Cd$_{2}$HgZn$_{3}$S$_{6}$ in P3m1, #156 was studied in Stillinger-Weber (force field), where its average volume per atom equals 22.2 A^3/atom. WMn in Cmmm, #65 was studied in DFT-PBE, where its average volume per atom equals 13.9 A^3/atom. GdAgCl$_{4}$ in Pbcn, #60 was studied in PBE+U, where its average volume per atom equals 28.2 A^3/atom. NiS in Fm$\bar{3}$m, #225 (ε$_{biax}$ = -0.5% in the (001) plane) was studied in CHGNet 0.3.0 (machine-learned potential), where its average volume per atom equals 13.0 A^3/atom. Experimentally, unstrained NiS (R3m) has a volume of 14.02 Å³/atom (diffraction). Within DFT-r2SCAN, Cs$_{2}$NaYCl$_{6}$ in P4/mmm, #123 (P4/mmm ordering, 67% unlike pairs) is found to have an average volume per atom of 31.1 A^3/atom. Experimentally, Cs2NaYCl6 (Fm-3m) has a volume of 30.97 Å³/atom (diffraction). ZrSnS$_{4}$ in Cmmm, #65 was studied in DFT-PBE, where its average volume per atom equals 24.1 A^3/atom. Within DFT-r2SCAN, TiMo$_{7}$ in C2/m, #12 (-3% uniaxial deformation along [001]) is found to have an average volume per atom of 15.5 A^3/atom. Within PET-OMat-S (machine-learned potential), C49 TiSi2 in Cmcm (-1% uniaxial strain along [010]) is found to have an average volume per atom of 14.3 A^3/atom. In the lab, unstrained TiSi2 (Fddd) shows a volume of 14.14 Å³/atom (diffraction). Within PET-OMAD-S (machine-learned potential), GeSi9 in R3m (+0.8% uniaxial strain along [0001]) is found to have an average volume per atom of 20.4 A^3/atom. HfTaTiVSi₈ in Cm, monoclinic (-1% uniaxial strain along [010]) was studied in DFT-PBEsol, where its average volume per atom equals 14.3 A^3/atom. baddeleyite-type HfO$_{2}$ (ε$_{biax}$ = -1% in the (001) plane) was studied in PET-OMat-S (machine-learned potential), where its average volume per atom equals 11.5 A^3/atom. Experimentally, unstrained HfO2 (P21/c) has a volume of 11.53 Å³/atom (diffraction). SrCaZr$_{2}$O$_{6}$ in I$\bar{4}$2m, #121 (+2% uniaxial deformation along [001]) was studied in DFT-PBEsol, where its average volume per atom equals 13.5 A^3/atom. Within DFT-PBE, MnCo$_{2}$Pd in P4mm, #99 (+1% uniaxial deformation along [110]) is found to have an average volume per atom of 12.9 A^3/atom. PbZrO$_{3}$ in Cmcm, #63 was studied in PET-OMat-S (machine-learned potential), where its average volume per atom equals 14.4 A^3/atom. As measured, PbZrO3 (Pbam) has a volume of 14.27 Å³/atom (100 K, diffraction). Within rigid-ion Morse (force field), rutile GeO$_{2}$ in P4$_{2}$/mnm, #136 (ε$_{biax}$ = +0.75% in the (110) plane) is found to have an average volume per atom of 9.5 A^3/atom. As measured, unstrained GeO2 (P42/mnm) has a volume of 9.23 Å³/atom (diffraction). TiCoCu2 in P4mm (+0.5% biaxial strain in the (001) plane) was studied in MACE-MPA-0 (machine-learned potential), where its average volume per atom equals 12.7 A^3/atom. Within GFN1-xTB (tight binding), wurtzite InAs in P63mc is found to have an average volume per atom of 28.1 A^3/atom. Experiment gives InAs (F-43m) a volume of 27.79 Å³/atom (diffraction). Within DFT-r2SCAN, Hg$_{3}$ZnTe$_{4}$ in P$\bar{4}$m2, #115 (ε$_{biax}$ = +2.4% in the (001) plane) is found to have an average volume per atom of 34.1 A^3/atom. Zn$_{3}$O$_{2}$S in Imm2, #44 (pressure: 12 GPa) was studied in PET-OMAD-S (machine-learned potential), where its average volume per atom equals 12.7 A^3/atom. Within DFT-PBE, TaAsO in P2$_{1}$/c, #14 is found to have an average volume per atom of 15.8 A^3/atom. Within DFT-PBE, Pb$_{2}$TiSnO$_{6}$ in Fm$\bar{3}$m, #225 is found to have an average volume per atom of 13.2 A^3/atom. Within DFT (LDA), Mg4GeSiO8 in P3m1 is found to have an average volume per atom of 10.5 A^3/atom. Within DFT-r2SCAN, LaThRu6B4 in P6/mmm (-1% biaxial strain in the (10-10) plane) is found to have an average volume per atom of 13.4 A^3/atom. PbFe$_{2}$ZrO$_{6}$ in R3, #146 was studied in SevenNet-l3i5 (machine-learned potential), where its average volume per atom equals 12.6 A^3/atom.